## SbCl5 [P63/mmc], at 1 GPa
vdW-DF-cx results
mean electron effective mass: 0.42 m_e

## α-cristobalite SiO2 [P41212]
PET-MAD-S 1.6 (machine-learned potential) results
volume: 14.4 Å³/atom
lab value: volume = 14.35 Å³/atom (diffraction)

## Al<sub>3</sub>Co<sub>2</sub>Fe<sub>7</sub> [C2/m, #12]
PBEsol+SOC results
computed band gap: 0.00 eV

## AgRhGeS4 [Imma]
SCAN results
computed band gap: 0.94 eV

## Co<sub>6</sub>Ge<sub>6</sub>Ti [P6/mmm, #191], -2.25% uniaxial strain parallel to [0001]
vdW-DF results
volume: 13.7 Å³/atom

## ordered Sn<sub>0.1875</sub>Ge<sub>0.75</sub>Si<sub>0.0625</sub> [R3m, #160], -0.8% isotropic strain within the (0001) plane
DFT-r2SCAN results
energy relative to the unstrained cell: 1.520 meV/atom
mean in-plane stress, positive in tension: -1.244 GPa

## C<sub>4</sub>HfMoTi<sub>2</sub> [C2/m, #12]
DFT-r2SCAN results
volume: 10.7 Å³/atom

## GaO<sub>5</sub>SrTa [C2/c, #15]
vdW-DF-cx results
formation energy: -2.91 eV/atom

## F<sub>2</sub>OTi [P4/mmm, #123]
DFT-PBEsol results
elastic constant C44: 44.20 GPa
Poisson's ratio (Hill average): 0.279
longitudinal speed of sound in a polycrystal: 8.839 km/s
transverse speed of sound in a polycrystal: 4.894 km/s
elastic Debye temperature: 674.3 K

## AlLa<sub>2</sub>LuO<sub>6</sub> [Pm, #6], +1% uniaxial strain parallel to [001]
WC results
mean electron effective mass: 0.54 m_e

## Be2Zn3S3Te2 [R3m]
DFT-PBEsol results
computed band gap: 0.60 eV

## Br<sub>2</sub>Pb<sub>2</sub>S [R-3m, #166]
DFT (LDA) results
bulk modulus: 36 GPa

## HInS [Pm, #6]
PET-MAD-S 1.6+D3(BJ) (machine-learned potential) results
remark: doubtful
volume: 21.7 Å³/atom

## CrMnNi<sub>6</sub> [P4/mmm, #123]
TPSS results
density of states within about 0.2 eV of the Fermi level: 1.092 states/eV per atom
spin polarisation near the Fermi level: 19.83 %
largest spin moment on one atom: 3.323 μB

## As<sub>2</sub>F<sub>2</sub>O<sub>6</sub>Zr [P-3m1, #164], +1.2% uniaxial strain parallel to [0001]
SevenNet-0+D3(BJ) (machine-learned potential) results
volume: 15.8 Å³/atom

## C<sub>14</sub>H<sub>8</sub>N<sub>2</sub> [P2<sub>1</sub>, #4], under 1.5 GPa
rVV10 results
remark: doubtful: this method may have relaxed the cell to another structure than the given one
volume: 9.3 Å³/atom
lab value: C14H8N2 (P21) at ambient pressure: volume = 10.79 Å³/atom (173 K, diffraction)

## CaO<sub>4</sub>W [I4<sub>1</sub>/a, #88]
DFT-PBEsol results
shear modulus (Hill average): 28.71 GPa
Young's modulus (Hill average): 77.09 GPa
elastic constant C11: 142.8 GPa
elastic constant C12: 70.61 GPa
elastic constant C13: 45.93 GPa
lab value: shear modulus = 37 GPa, Young's modulus = 96 GPa, C11 = 143 GPa (single crystal, 293 K), C12 = 63.501 GPa (single crystal), C13 = 58.9 GPa (4.2 K, ultrasound velocities)

## Mo<sub>2</sub>S<sub>7</sub>TeW<sub>2</sub> [P3m1, #156]
HSE06+D3(BJ) results
computed band gap: 0.81 eV

## Ti4Ta4TeSe3 [I4mm], on the lattice of Hf4Ta4TeSe3
HSEsol results
computed band gap: 0.00 eV

## Ru<sub>2</sub>Sn<sub>2</sub>Sr [I4/mmm, #139]
DFT-PBEsol results
formation energy: -0.21 eV/atom

## InN<sub>2</sub>Y<sub>3</sub> [P6<sub>3</sub>/mmc, #194], under 4 GPa
WC results
density of states within about 0.4 eV of the Fermi level: 0.398 states/eV per atom

## CaLa<sub>2</sub>O<sub>6</sub>Rh [R-3, #148]
DFT-r2SCAN results
volume: 13.6 Å³/atom

## AuPSr<sub>2</sub> [R3m, #160]
WC results
volume: 30.0 Å³/atom

## AgInSn [C2/m, #12], under uniaxial strain of +2% in the [001] direction, other dimensions fixed
DFT-HSE06 results
remark: doubtful: it relaxed to a cell whose proportions differ from the given one's by over 8%
computed band gap: 0.00 eV